First-principles data

When NbSSe [P3m1] is calculated with GFN1-xTB (tight binding), the volume per atom is 16.6 A^3/atom.

When In4BSc3N8 [P3m1] is calculated with PET-OMat-S (machine-learned potential), the heat of formation is -0.53 eV atom⁻¹.

We ran PBE on SiGe3O8 [Cmmm] and found that its mass density is 5.621 g/cm3 and its mean NN distance is 1.842 Å.

We ran PBEsol+D3(BJ)-ATM on zinc-blende BeS [F-43m] (-3% strain along the [001] axis, no transverse cell relaxation) and found that its calculated band gap is 2.51 eV. Experimentally, unstrained BeS (F-43m) has a band gap of 5.5 eV.

We ran PBEsol on Cs2Rb2NBr [Pm] (on the lattice of Cs2Rb2NCl) and found that its calculated band gap is 0.00 eV.

When AuSn3 [P4/mmm] is calculated with PBEsol, the mass density is 9.033 g/cm3, the mean NN distance is 2.787 Å, the unit-cell edge length a is 2.954 Å, the unit-cell parameter c is 11.65 Å and the average distance from the Sn site to its first coordination shell is 2.934 Å.

We ran LDA on Mo4SSe7 [Cm] and found that its directionally averaged hole effective mass (harmonic mean) is 0.849 m_0.

When GaAlNAs [Pmm2] (in the GaAlNP lattice) is calculated with r2SCAN, the DOS near EF (about ±0.2 eV) is 0.108 states/eV per atom.

When marcasite-type FeSe2 [Pnnm] is calculated with WC (remark: doubtful), the calculated smallest direct gap is 0.779 eV.

We ran PET-MAD-S 1.6 (machine-learned potential) on YSc2InN4 [R3m] and found that its heat of formation is -1.57 eV atom⁻¹.

We ran PBEsol on GeSi7 [Pm] (sheared by +4.5% between the [010] and [100] axes) and found that its E_strained − E_unstrained is 5.957 meV atom⁻¹ and its shear stress σs is 2.081 GPa.

When SnCdF4 [R-3m] is calculated with HSE06@PBE, the calculated band gap is 3.28 eV.

We ran rigid-ion Morse (force field) on MgZnGeO4 [Imma] and found that its bulk modulus B is 170 GPa.

When Ta2VRu3B3 [Pmma] is calculated with PBE, the largest on-site spin moment is 0.100 Bohr magnetons.

When NbWMo2Se8 [P3m1] is calculated with PBE+D3(BJ), the DOS near EF (about ±0.4 eV) is 0.218 states/eV per atom.

When SiSe2 [P3121] (+1% (0001) biaxial strain, out-of-plane dimension fixed) is calculated with PBE0, the calculated band gap is 3.12 eV. In the lab, unstrained SiSe2 (phase not stated) shows a band gap of 2.4 eV.

We ran rev-vdW-DF2 on r-BN (remark: without LO-TO splitting) and found that its highest-frequency Γ mode without LO–TO splitting is 1342 cm⁻¹. Experiment gives BN (R3m) a highest zone-centre phonon of 1366 cm⁻¹ (rhombohedral, ABC stacking, powder, Raman spectroscopy).

When RbScOSe [Pmm2] is calculated with MACE-MPA-0 (machine-learned potential) (remark: doubtful: it relaxed to a cell whose proportions differ from the given one's by over 8%), the heat of formation is -1.99 eV atom⁻¹.

We ran PBEsol on Rb2CuCl4 [Cmce] (under biaxial strain of -1% in the (001) plane) and found that its longest Rb bond length in the first coordination shell is 3.529 Å and its strain perpendicular to the (001) plane is 0.745 %.

We ran PET-MAD-S 1.6 (machine-learned potential) on GaAlAs2 [P3m1] and found that its volume per atom is 22.9 A^3/atom.

When MgHg2S2Se [P3m1] is calculated with SevenNet-0 (machine-learned potential), the heat of formation is -0.52 eV atom⁻¹.

We ran LDA on BaCaZr2O6 [Pm] and found that its volume per atom is 14.1 A^3/atom.

When CaPbZrTiO6 [P4mm] is calculated with r2SCAN, the electron effective mass is 0.84 m_0.

When EuFe6Ga2Ge4 [P6/mmm] is calculated with PBE+U, the largest on-site spin moment is 6.720 Bohr magnetons.